Simulation summary

HSE06+D3(BJ) predicts that Br2 I2 Nb1 (space group Immm, #71) has a theoretical widest gap near the Fermi level of 1.750 eV and a theoretical gap between filled and empty levels of 1.750 eV. GGA-PBEsol gives a neutral phosphorus monovacancy in Ba2 Hg1 P1 Sb1 (space group P-1, #2) (supercell of 30 atoms) a theoretical widest gap near the Fermi level of 0.324 eV and a theoretical gap between filled and empty levels of 0.000 eV. HISS predicts that indium incorporated on the thallium sublattice (next to 2 At and 4 Br) in At1 Br3 Tl4 (space group Cmmm, #65) (site fraction 1/16) has a theoretical widest gap near the Fermi level of 2.413 eV and a theoretical gap between filled and empty levels of 2.413 eV. optB86b-vdW predicts that the neutral phosphorus self-interstitial in Ca1 Ge1 O8 P2 (space group C2/c, #15) (supercell of 48 atoms) has a theoretical widest gap near the Fermi level of 1.449 eV and a theoretical gap between filled and empty levels of 0.514 eV. r2SCAN+rVV10 gives arsenic incorporated on the germanium sublattice (next to 4 Sn) in ordered Si0.5Ge0.2Sn0.3 (space group Imm2, #44) (site fraction 1/6) a theoretical widest gap near the Fermi level of 0.213 eV and a theoretical gap between filled and empty levels of 0.000 eV. DSH gives Pb3 S4 Sn1 (space group P21/m, #11) a theoretical widest gap near the Fermi level of 0.881 eV and a theoretical gap between filled and empty levels of 0.881 eV. HSE gives a neutral fluorine monovacancy in F3 Mo1 Na3 O3 (space group R3, #146) (supercell of 30 atoms) a theoretical widest gap near the Fermi level of 3.002 eV, a theoretical gap between filled and empty levels of 1.429 eV and a net spin moment of the cell of 1 μB. HSE predicts that Y substituting for Bi in GeBi2Te4 (space group R-3m) (25% Y) has a theoretical widest gap near the Fermi level of 1.044 eV and a theoretical gap between filled and empty levels of 1.044 eV. Experiment gives undoped GeBi2Te4 (R-3m) a band gap of 0.2 eV (0 K). HSE predicts that a neutral N interstitial in In3GaAl3N7 (space group Cm) (42-atom cell) has a theoretical widest gap near the Fermi level of 1.383 eV, a theoretical gap between filled and empty levels of 1.383 eV, a net spin moment of the cell of 1 μB and a largest spin moment on one atom of 0.246 μB. HSE06@PBE gives Cd2Zn2S3Se (space group P3m1) a theoretical widest gap near the Fermi level of 2.147 eV and a theoretical gap between filled and empty levels of 2.147 eV. GGA-PBEsol predicts that lutetium incorporated on the molybdenum sublattice (site 1 of 2) in β′-MoO3 (site fraction 1/8) (remark: doubtful: the cell isn't fully relaxed) has a theoretical widest gap near the Fermi level of 1.103 eV and a theoretical gap between filled and empty levels of 0.000 eV. In experiments on undoped MoO3 (Pnma), the band gap is 2.9 eV (direct). LAK predicts that O3 S1 (space group P21/c, #14) has a theoretical widest gap near the Fermi level of 6.157 eV and a theoretical gap between filled and empty levels of 6.157 eV. DD-PBE0 gives copper incorporated on the tellurium sublattice (6-fold site) in O9 Te4 (space group R-3, #148) (site fraction 1/8) (remark: doubtful: the run may have ended in a false, metastable or unconverged electronic or spin state) a theoretical widest gap near the Fermi level of 2.221 eV, a theoretical gap between filled and empty levels of 0.000 eV, a net spin moment of the cell of 0.000 μB and a largest spin moment on one atom of 0.000 μB. HSE predicts that arsenic incorporated on the oxygen sublattice in NiAs-type BaO (space group P63/mmc, #194) (site fraction 1/24) has a theoretical widest gap near the Fermi level of 1.341 eV, a theoretical gap between filled and empty levels of 1.341 eV and a net spin moment of the cell of 1 μB. In the lab, undoped BaO (rocksalt, Fm-3m) shows a band gap of 4.0 eV. HSE gives germanium incorporated on the silicon sublattice (4-fold site) in Co3 Si7 (space group Im-3m, #229) (3.57% Ge doping) a theoretical widest gap near the Fermi level of 0.407 eV and a theoretical gap between filled and empty levels of 0.407 eV. HISS gives a neutral gallium monovacancy in Ga2 N4 Sn1 Zn1 (space group Pmm2, #25) (supercell of 32 atoms) (remark: doubtful) a theoretical widest gap near the Fermi level of 1.318 eV. HSE predicts that titanium incorporated on the scandium sublattice (site 2 of 5) in In1 N7 Sc5 Y1 (space group R3m, #160) (site fraction 1/15) has a theoretical widest gap near the Fermi level of 0.975 eV and a theoretical gap between filled and empty levels of 0.000 eV. HSE gives ordered Sc0.5Ga0.5N (space group R-3m, #166) a theoretical widest gap near the Fermi level of 2.623 eV and a theoretical gap between filled and empty levels of 2.623 eV. HISS predicts that a neutral tin-on-cadmium antisite in Cd1 O6 Sc2 Sn1 (space group R3, #146) (supercell of 40 atoms) (remark: doubtful) has a theoretical widest gap near the Fermi level of 2.911 eV. r2SCANh predicts that ordered MgSn0.5Ge0.5N2 (space group Pmn21, #31) has a theoretical widest gap near the Fermi level of 2.702 eV and a theoretical gap between filled and empty levels of 2.702 eV. GW (G₀W₀@r2SCAN) predicts that Ag1 In5 Te8 (space group P-42m, #111) has a theoretical widest gap near the Fermi level of 1.054 eV and a theoretical gap between filled and empty levels of 1.054 eV. When it is measured, the band gap is 1.11 eV (optical). HSE predicts that ordered YSc1.5In0.5N3 (space group P2/m, #10) has a theoretical widest gap near the Fermi level of 1.578 eV and a theoretical gap between filled and empty levels of 1.578 eV. DD-RSH-CAM predicts that ordered Ba0.25Sr0.5Ca0.25Se (space group P2/m, #10) has a theoretical widest gap near the Fermi level of 3.605 eV and a theoretical gap between filled and empty levels of 3.605 eV. HSEsol gives Br6 Ca1 Cs1 Sb1 (space group P312, #149) a theoretical widest gap near the Fermi level of 3.837 eV and a theoretical gap between filled and empty levels of 3.837 eV.